DFT results

monoclinic Mg₄HgPbSe₄Te₂ in Cm, no. 8, ε_biax = -3% in the (010) plane
functional: HSE06
longest Te bond length in the first coordination shell: 3.122 angstrom
ε⊥ (normal to the (010) plane): 3.741 %

Y2S2Te in P-3m1
functional: r2SCAN
me*: 0.61 mₑ

In2Al3As4Sb in I-4m2
functional: PBEsol
directionally averaged hole effective mass (harmonic mean): 0.122 mₑ

rhombohedral C₄F₆ in R3̄m, no. 166, ε_biax = +1% in the (0001) plane
functional: HSE06+D3
calculated min. direct gap: 7.728 eV
E(ε) − E(0): -0.433 meV per atom
average in-plane normal stress (+ tensile, − compressive): 0.163 GPa

rhombohedral Sc₆WO₁₂ in R3̄, no. 148, under 4.5 GPa
functional: LAK
remark: doubtful
me*: 4.77 mₑ

monoclinic SrCr₂O₅ in P2₁/m, no. 11
functional: TASK
calculated band gap: 0.2 eV

tetragonal PbHgS₂ in P4/mmm, no. 123
functional: PBEsol
compression modulus: 67 GPa

orthorhombic Cu₂NiSiSe₄ in Pmn2₁, no. 31
functional: PBEsol
mean density of states in a window of roughly ±0.4 eV centred on EF: 0.694 states/eV per atom
DOS spin polarization near EF: -14.79 %
largest local spin magnetic moment μ_spin: 0.383 Bohr magnetons

trigonal NbMoCo₈Al₂ in P3m1, no. 156
functional: PBEsol
S-wave velocity of the polycrystalline material: 3.314 km s⁻¹
Debye temperature from elastic constants: 487.5 K

trigonal Gd₂CN₂O₂ in P3̄m1, no. 164, ε_biax = +0.75% in the (0001) plane
functional: DD-RSH-CAM
net spin moment: 2.0 Bohr magnetons per atom

GaAl3N2As2 in Cm, -1.5% biaxial strain in the (010) plane
functional: AM05
mean density of states in a window of roughly ±0.2 eV centred on EF: 0.031 states/eV per atom

PbHOBr in P63mc
functional: r2SCAN
C13: 28.53 GPa
C33: 66.72 GPa
C44: 12.08 GPa
Hill-averaged Poisson ratio: 0.363
longitudinal wave speed cL in a polycrystal: 3.023 km s⁻¹
S-wave velocity of the polycrystalline material: 1.403 km s⁻¹

rhombohedral Ge₇STe₆ in R3̄m, no. 166
functional: PET-OMAD-S (machine-learned potential)
mean atomic volume: 25 Å³/atom

orthorhombic CuGa₂Te₄ in Aem2, no. 39
functional: r2SCAN
mean atomic volume: 29 Å³/atom

hexagonal KSnAs in P6₃mc, no. 186, ε_biax = -2% in the (101̄0) plane
functional: PET-MAD-S 1.6 (machine-learned potential)
mean atomic volume: 31 Å³/atom
experiment: unstrained KSnAs (P63mc): volume 31.21 Å³/atom (diffraction)

orthorhombic SrCaMgPAs in Cmc2₁, no. 36
functional: PET-OMAD-S+D3(BJ) (machine-learned potential)
Voigt–Reuss–Hill shear modulus: 32.03 GPa
VRH-averaged elastic modulus E: 78.42 GPa
Hill-averaged Poisson ratio: 0.224
longitudinal wave speed cL in a polycrystal: 5.018 km s⁻¹
S-wave velocity of the polycrystalline material: 2.991 km s⁻¹
Debye temperature from elastic constants: 342.1 K

triclinic Ba₈Cu₃Au₃Zn₂ in P1, no. 1
functional: HSE06
formation energy from the elements: -0.3 eV/atom

trigonal AgCuBrI in P3m1, no. 156
functional: PET-OMat-S (machine-learned potential)
remark: without LO-TO splitting
highest Γ-point phonon frequency: 147 cm^-1

cubic Ag₃AsO₄ in P4̄3n, no. 218, under 8 GPa
functional: SG4
mean density of states in a window of roughly ±0.4 eV centred on EF: 0.304 states/eV per atom

orthorhombic CClN in Pmmn, no. 59, under 1.5 GPa
functional: PBEsol+D3(BJ)
calculated band gap: 5.1 eV

monoclinic S in C2/c, no. 15, +3% shear deformation between [010] and [001]
functional: r²SCAN+D3(BJ)
me*: 0.47 mₑ

InGa6P7 in I-4m2
functional: PBEsol
directionally averaged hole effective mass (harmonic mean): 0.214 mₑ

Au6Al in R-3, at 5 GPa
functional: r2SCAN
mean atomic volume: 17 Å³/atom

trigonal CaYCu₂Sn₂ in P3̄m1, no. 164
functional: PET-MAD-S 1.6 (machine-learned potential)
softest optical mode frequency at q = 0 (negative if unstable): -46.96 cm^-1